Computed values

formula & space group & system & expt. & functional & remark & result \\
\hline
RbC8 & P6/mmm & (10-10) surface, 4.3 Å film & - & DFT-PBE & - & surface energy 1.8 J/m2 \\
Cd2HgSSe2 & Imm2 & - & - & DFT-PBEsol & without LO-TO splitting & top optical phonon 253 cm-1 \\
rhombohedral tantalum disulphide & R$\bar{3}$m & isolated sheet, 5 layers thick & TaS2 (P63/mmc): work function = 5.6 eV & vdW-DF2 & - & work function 5.5 eV \\
SnHfO4 & I41md & (110) surface, 9.7 Å film & - & revPBE & - & ionization energy 7.5 eV \\
tetragonal hafnium zirconate & I$\bar{4}$m2 & neutral zirconium vacancy ($\mathrm{V_{Zr}}$), 30-atom simulation cell & - & DFT-PBEsol & - & net spin moment of the cell 4 μB; largest spin moment on one atom 0.544 μB \\
zinc-blende AlAs & F-43m & neutral As-on-Al antisite, 32-atom cell & - & DFT-PBEsol & - & mean outward shift of the defect site's first shell of neighbours 0.130 Å; largest shift of a host atom 0.130 Å \\
Co4SiGe3 & R3 & - & - & DFT (r2SCAN) & - & volume 12 Å³/atom \\
ZrSnS4 & P-3m1 & neutral S-on-Sn antisite, 24-atom cell, from the pure elements & - & DFT-PBEsol & doubtful: it includes the strain energy of another functional's geometry & defect formation energy 2.8 eV \\
tetragonal In$_{2}$PAs & I$\bar{4}$2d & - & - & DFT-PBEsol & doubtful: it includes the strain energy of another functional's geometry & energy of formation -0.2 eV/atom \\
orthorhombic Mg$_{3}$NiC$_{4}$(010) surface & Immm & 8.6 Å thick & - & DFT (r2SCAN) & - & ionization energy 3.9 eV \\
CdHgPI & Pmm2 & neutral Hg vacancy, 32-atom cell, from the pure elements & - & DFT-PBEsol & - & defect formation energy 2.2 eV \\
tetragonal Sc$_{4}$InN$_{5}$(001) surface & I4/m & 6.8 Å thick & - & DFT (LDA) & - & calculated smallest direct gap 1.110 eV \\
monoclinic Ni$_{2}$P$_{2}$S$_{3}$Te$_{3}$ & Cm & isolated sheet, 1 monolayer & - & rev-vdW-DF2 & - & calculated band gap 0.0 eV \\
monoclinic InGaPAs(010) surface & Cm & 6.1 Å thick & - & PET-MAD-S 1.6 (machine-learned potential) & - & surface energy 0.7 J/m2 \\
cubic HfGeSi$_{4}$N$_{8}$ & F$\bar{4}$3m & oxygen dopant on a nitrogen site ($\mathrm{O_{N}}$) (next to 1 Hf and 3 Si), doped with 12.5% oxygen & - & DFT-PBEsol & - & lattice constant a 8.117 Å; mean distance from the doped site to its 4 nearest neighbours 2.021 Å; change in volume per atom 1.684 % \\
monoclinic Ru$_{2}$GeSi(100) surface & P2$_{1}$ & 14.4 Å thick & - & LAK & - & work function 4.5 eV \\